r2SCAN+rVV10 predicts that La2C2I in C2/m has a formation energy from the elements of -0.90 eV/atom. HSE predicts that SrIn2As2 in P63/mmc has a cell volume per atom of 28.5 Å³ per atom. r²SCAN predicts that zinc-blende copper iodide has a high-frequency relative permittivity of 5.70, a lowest optical phonon frequency ω_opt(Γ) of 130 cm-1, a highest zone-centre vibrational frequency including the LO shift of 144 cm-1 and an average frequency ω_avg of the polar lattice vibrations of 130 cm-1. In the lab, it shows an electronic permittivity of 4.84. rev-vdW-DF2 gives LaSbSe in P4/nmm a cell volume per atom of 27.9 Å³ per atom. r²SCAN gives Na2Cd3SnBi4 in Cm (non-spin-polarized) a formation energy from the elements of -0.16 eV/atom. r2SCAN+D4 predicts that Ga2ZrCl6 in Fm-3m has a cell volume per atom of 26.2 Å³ per atom. r²SCAN gives LaIr3Si2 in P6/mmm a calculated density of 12.70 g cm⁻³ and a Fermi-level density of states of 0.25 per eV per atom. a relaxation time of 10 fs in r2SCAN with spin-orbit coupling gives HfSeS in P3m1 (temperature: 600, doping: 21) a power factor S²σ at optimal electron doping at 600 K for a relaxation time of 10 fs of 75.7 μW/(cm K²) and a peak thermoelectric power factor (PF) for holes at 600 K with a constant relaxation time of 10 fs of 22.3 μW/(cm K²). r2SCAN+D4 gives Al2CF2 in P-3m1 a calculated band-gap energy of 1.50 eV. r2SCAN+rVV10 gives ThPI in P4/nmm a calculated density of 7.14 g cm⁻³ and a cohesive energy of 5.15 eV/atom. r²SCAN gives NaCa3SiSb in Pmc21 a calculated band-gap energy of 0.67 eV. r2SCAN+rVV10 predicts that Na2SrSnS4 in Fmm2 has a calculated density of 3.40 g cm⁻³, an energy above the lowest-energy combination of other phases of 48 meV atom⁻¹ and a cohesive energy of 3.86 eV/atom. In experiments on Na2SrSnS4 (trigonal, R3c), the density is 3.248 g/cm³ (calculated from X-ray cell). GGA-PBE predicts that Li2BeB in P21/m has a formation energy from the elements of -0.09 eV/atom. GGA-PBEsol gives Lu3Ru3GeAs2 in P-62m a ρel-ph (T = 300 K, lowest-resistivity direction) of 5.07 uOhm cm, an electrical resistivity anisotropy ratio (max/min) of 31.18, an electron-phonon resistivity at 77 K in the Ziman approximation of 2.49 uOhm cm, a phonon-limited TCR at 300 K of 0.356 % per K, an electron momentum relaxation time at 300 K (Drude model) of 23.3 fs and a Drude plasma frequency ωp from PBEsol of 3.83 eV. r2SCAN, Reuss's bound at 300 K predicts that RbBa2LuSi2O8 in C2/c has a BR (300 K, r2SCAN) of 84.9 GPa. r2SCAN+rVV10 predicts that Na5InS2 in P4/nmm has a calculated band-gap energy of 0.00 eV. GGA-PBEsol gives CaYPd4Au2 in I4/mmm a calculated density of 11.49 g cm⁻³ and a Fermi-level density of states of 0.18 per eV per atom. r²SCAN predicts that Li3PdPt2 in P-3m1 has a calculated band-gap energy of 0.00 eV. HSE06, of the electrons alone, at long wavelengths gives Rb2(CO2)2(C2O4) in C2/m a linear birefringence of 0.172 and a refractive index n of 1.393. PBEsol, harmonic gives LaYPt2Si2 in P-6m2 a PBEsol frequency of the lowest zone-center optical mode (imaginary given as negative) of 80 cm-1, a highest Γ-point phonon frequency without LO-TO splitting (PBEsol) of 315 cm-1, a PBEsol frequency of the softest cell-doubling mode (negative values denote imaginary modes) of -30 cm-1, a most negative phonon frequency (PBEsol, 0 if no imaginary modes) of -30 cm-1 and an ω_max (PBEsol phonons) of 330 cm-1. r²SCAN predicts that Zr2CdN in P63/mmc has a formation energy from the elements of -1.07 eV/atom. r²SCAN predicts that Na3BaSrN in R3m has a ρel-ph (T = 300 K, lowest-resistivity direction) of 7.03 uOhm cm, an electrical resistivity anisotropy ratio (max/min) of 22.07, a r2SCAN electron-phonon resistivity at 77 K in the Ziman approximation of 2.05 uOhm cm, a phonon-limited (1/ρ)(dρ/dT) at T = 300 K from r2SCAN of 0.351 % per K, a τ_Drude (300 K, r2SCAN) of 31.2 fs and a ħω_p (r²SCAN) of 3.90 eV. GGA-PBEsol gives CuTiS2 in R3m a net magnetization of 0.00 μB/atom. HSE06+D3 gives Ga(NH2)F2 in C2221 a net magnetization of 0.00 μB/atom.